First-principles data

DFT (PBEsol) gives MgSnZn2O4 in P-42m (-0.8% uniaxial strain along [001]) (remark: doubtful) a hole effective mass m$_h$* harmonically averaged over directions of 1.539 mₑ. r2SCAN meta-GGA gives Al$_8$P$_7$As in Cm a hole effective mass m$_h$* harmonically averaged over directions of 0.350 mₑ. DFT-LDA gives GaAlSe$_3$ in Cm a hole effective mass m$_h$* harmonically averaged over directions of 0.707 mₑ. DFT (PBE) gives SnSi$_5$C$_6$ in Cm (biaxially strained by -1% in the (001) plane) a hole effective mass m$_h$* harmonically averaged over directions of 0.493 mₑ, an elastic strain energy of 3.612 meV atom⁻¹ and a ⟨σ$_∥$⟩ (tension positive) of -5.244 GPa. optB88-vdW gives InAlSb$_2$ in Cm (biaxially strained by +0.75% in the (010) plane) a hole effective mass m$_h$* harmonically averaged over directions of 0.082 mₑ. DFT-LDA predicts that Pb$_2$ZrSnO$_6$ in R3m has a hole effective mass m$_h$* harmonically averaged over directions of 0.813 mₑ and a structural energy difference relative to the Pmm2 form of -22.65 meV atom⁻¹. DFT-LDA gives TiWO$_5$ in I4mm (remark: doubtful) a hole effective mass m$_h$* harmonically averaged over directions of 1.438 mₑ. vdW-DF predicts that anatase HfO$_2$ in I4$_1$/amd (remark: doubtful) has a hole effective mass m$_h$* harmonically averaged over directions of 1.868 mₑ. PBEsol+D3(BJ) predicts that hexagonal ZnS (-1.2% uniaxial deformation along [11-20]) has a hole effective mass m$_h$* harmonically averaged over directions of 0.450 mₑ, an elastic strain energy of 0.766 meV atom⁻¹ and a σ (uniaxial, tension positive) of -1.000 GPa. Measurements on unstrained ZnS (P63mc) find a hole mass of 1.4 m_e (along c, top). DFT (PBEsol) predicts that Ba$_4$GaTaO$_8$ in C2/m (uniaxial [100] strain of +3.6%, laterally clamped) (remark: doubtful) has a hole effective mass m$_h$* harmonically averaged over directions of 3.803 mₑ. DFT (PBEsol) gives CsGeI$_3$ in P4/mbm a hole effective mass m$_h$* harmonically averaged over directions of 0.071 mₑ. mBJ predicts that Mg$_2$SnGeO$_6$ in R3 has a hole effective mass m$_h$* harmonically averaged over directions of 2.286 mₑ. DFT-LDA gives Mo2SSe3 in Imm2 (+2% biaxial strain in the (010) plane) a hole effective mass m$_h$* harmonically averaged over directions of 0.715 mₑ, an elastic strain energy of 11.46 meV atom⁻¹ and a ⟨σ$_∥$⟩ (tension positive) of 4.649 GPa. LAK gives Lu2TaNbO8 in P2 a hole effective mass m$_h$* harmonically averaged over directions of 1.803 mₑ. DFT (PBEsol) gives Cd$_2$Mg$_6$S$_5$Se$_3$ in P3m1 (biaxially strained by +1.5% in the (0001) plane) a hole effective mass m$_h$* harmonically averaged over directions of 0.439 mₑ, an elastic strain energy of 2.904 meV atom⁻¹ and a ⟨σ$_∥$⟩ (tension positive) of 1.327 GPa. DFT-LDA predicts that In$_3$Al$_2$P$_5$ in R3m ((0001) in-plane biaxial strain of +2.4%, no out-of-plane cell relaxation) has a hole effective mass m$_h$* harmonically averaged over directions of 0.175 mₑ. revPBE gives PbSnHf$_2$O$_6$ in P4/mmm (remark: doubtful) a hole effective mass m$_h$* harmonically averaged over directions of 0.468 mₑ. DFT (PBE) predicts that Ba$_2$TiSnO$_6$ in Pmm2 (-0.8% uniaxial deformation along [001]) (remark: doubtful) has a hole effective mass m$_h$* harmonically averaged over directions of 1.149 mₑ. r2SCAN meta-GGA gives GaBP$_2$ in R3m a hole effective mass m$_h$* harmonically averaged over directions of 0.259 mₑ. r2SCAN meta-GGA gives VSiO$_4$ in I4$_1$md (remark: doubtful) a hole effective mass m$_h$* harmonically averaged over directions of 5.929 mₑ. r2SCAN meta-GGA predicts that zincblende GaAs (+4.5% [110]/[001] shear strain) has a hole effective mass m$_h$* harmonically averaged over directions of 0.121 mₑ, an elastic strain energy of 8.090 meV atom⁻¹ and a shear stress τ of 2.638 GPa. In the lab, unstrained GaAs (F-43m) shows a hole mass of 0.48 m_e. DFT (PBEsol) gives HfZr$_3$O$_8$ in Amm2 (+5.4% [001]/[010] shear strain) (remark: doubtful) a hole effective mass m$_h$* harmonically averaged over directions of 1.553 mₑ. DFT-LDA gives Sr$_2$PbTiO$_6$ in P4/mmm (remark: doubtful) a hole effective mass m$_h$* harmonically averaged over directions of 0.516 mₑ. SCAN gives LiLaSb$_2$O$_7$ in I-4m2 ((001) in-plane biaxial strain of -4.5%, no out-of-plane cell relaxation) (remark: doubtful) a hole effective mass m$_h$* harmonically averaged over directions of 4.335 mₑ. DFT (PBEsol) gives KLi4NbO5 in P-1 (+1.5% biaxial strain in the (001) plane) (remark: doubtful) a hole effective mass m$_h$* harmonically averaged over directions of 2.540 mₑ. DFT-LDA gives Ba$_2$AlTaO$_6$ in P4/mmm a hole effective mass m$_h$* harmonically averaged over directions of 1.357 mₑ. PBE+D3(BJ) gives CaCO$_3$ in Pnma (remark: doubtful) a hole effective mass m$_h$* harmonically averaged over directions of 2.890 mₑ. PBE+D3(BJ) predicts that WMoS$_3$Se in P3m1 (biaxially strained by -1.2% in the (0001) plane) has a hole effective mass m$_h$* harmonically averaged over directions of 0.802 mₑ, an elastic strain energy of 4.828 meV atom⁻¹ and a ⟨σ$_∥$⟩ (tension positive) of -3.465 GPa. DFT-LDA predicts that monoclinic Na$_2$CO$_3$ (biaxially strained by +1.5% in the (001) plane) (remark: doubtful) has a hole effective mass m$_h$* harmonically averaged over directions of 3.179 mₑ. DFT (PBE) gives Ta$_2$O$_5$ in Cmmm (biaxially strained by +1% in the (100) plane) a hole effective mass m$_h$* harmonically averaged over directions of 2.293 mₑ, an elastic strain energy of 3.906 meV atom⁻¹ and a ⟨σ$_∥$⟩ (tension positive) of 4.563 GPa. GLLB-SC predicts that Sb$_2$O$_3$ in Fd-3m has a hole effective mass m$_h$* harmonically averaged over directions of 1.734 mₑ. DFT (PBE) gives Mg$_3$ZnSe$_4$ in Cm a hole effective mass m$_h$* harmonically averaged over directions of 0.450 mₑ, a modulus of rigidity (Hill average) of 17.54 GPa, a VRH Young's modulus of 46.86 GPa, a polycrystalline Poisson's ratio ν (Hill average) of 0.336 and a longitudinal wave speed c$_L$ in a polycrystal of 4.429 km s⁻¹.